DFT (PBEsol) run on InGaZnO4 (R3m), +1.5% uniaxial strain along [0001] finished: energy relative to the unstrained cell = 1.256 meV/atom, uniaxial stress, positive in tension = 2.690 GPa
LAK run on PbSrHf₂O₆ (P6̄m2) finished: volume = 16 Å³/atom
SCAN run on rock-salt SnP (Fm-3m) finished: volume = 21 Å³/atom
DFT (PBEsol) run on silver tantalate (R3̄c) finished: volume = 12 Å³/atom [experiment: AgTaO3 (R3c): volume = 12.10 Å³/atom (diffraction)]
GW (G0W0@PBE) run on tetragonal barium acetylide (I4/mmm) finished: computed band gap = 3.4 eV
Stillinger-Weber (force field) run on Cd₄S₂SeTe (P3m1) finished: bulk modulus = 53 GPa
hybrid DFT (HSE06) run on Zr₂SnHfO₈ (I4̄2m), fixed Zr₂SnGeO₈ cell finished: computed band gap = 5.4 eV
DFT (r2SCAN) run on Rh2S3 (R-3c) finished: volume = 16 Å³/atom [experiment: Rh2S3 (Pbcn): volume = 15.54 Å³/atom (diffraction)]
DFT (PBEsol) run on ScYN₂ (R3̄m) finished: lowest optical phonon at the zone centre (negative if imaginary) = 123.6 cm⁻¹
SevenNet-l3i5 (machine-learned potential) run on IrNiCu₄Ga₄ (P4mm), under uniaxial strain of -0.75% in the [001] direction finished: energy relative to the unstrained cell = 0.177 meV/atom, uniaxial stress, positive in tension = -0.575 GPa
DFT (PBE) run on InSbNAs (P3m1) finished: formation energy = 0.3 eV/atom
MS2 run on zinc-blende beryllium selenide, uniaxial ε_[110] = +2%, ε⊥ = 0 finished: energy relative to the unstrained cell = 3.325 meV/atom, uniaxial stress, positive in tension = 3.206 GPa
DFT (PBE) run on MgNiZn (Imma), -2.25% uniaxial strain along [100] finished: density of states within about 0.2 eV of the Fermi level = 0.430 states/eV per atom
DFT (PBE) run on MgGeSi2O7 (C2) finished: electron effective mass = 0.43 m_e
DFT (LDA) run on TlSbPF (R3m), under uniaxial strain of +1.5% in the [11̄00] direction (remark: doubtful: it relaxed to a cell whose proportions differ from the given one's by over 8%) finished: energy relative to the unstrained cell = 0.675 meV/atom, uniaxial stress, positive in tension = 0.720 GPa
DFT (PBEsol) run on MnFeCoNi (P4mm), fixed MnFePdNi cell finished: density of states within about 0.2 eV of the Fermi level = 1.116 states/eV per atom, mean Fermi velocity = 2.472 10⁵ m/s, spin polarisation near the Fermi level = -49.37 %, largest spin moment on one atom = 3.360 μB
GW (G0W0@PBEsol) run on Ga₂PAs (Cm), under uniaxial strain of -0.8% in the [001] direction finished: computed band gap = 1.6 eV [experiment: unstrained Ga2PAs (alloy, F-43m): band gap = 2.0 eV (300 K)]
HSE06@PBE run on SnGeSiN₄ (Pm), +1.8% [010]/[001] shear strain finished: computed band gap = 2.8 eV
HSE06@PBE run on beta-tetrabromosilane finished: computed smallest direct gap = 5.449 eV
DFT (PBE) run on Pb₂SSe (Pmm2), under uniaxial strain of -0.5% in the [010] direction finished: volume = 29 Å³/atom
DFT (PBE) run on HfO2, sheet finished: ionization potential = 7.9 eV
PBEsol0 run on zinc-blende AlAs (F-43m), +0.75% biaxial strain in the (001) plane finished: computed band gap = 2.6 eV [experiment: unstrained AlAs (F-43m): band gap = 2.16 eV]
DFT (LDA) run on CaCoNiAs₂ (I4̄m2), under biaxial strain of -2% in the (110) plane finished: magnetic moment = 0.1 μB/atom
GFN1-xTB (tight binding) run on MnP-type nickel monosilicide, under biaxial strain of +1% in the (001) plane (remark: doubtful: it relaxed to a cell whose proportions differ from the given one's by over 8%) finished: energy relative to the unstrained cell = 0.611 meV/atom, mean in-plane stress, positive in tension = 1.137 GPa